DFT results

chalcopyrite zinc tin diarsenide | HSE06 | calculated band gap 0.70 eV [measured: band gap 0.59 eV (single crystal)]
Li2Mn3Si3O10 (space group C2/c) | r2SCAN+U | calculated band gap 3.32 eV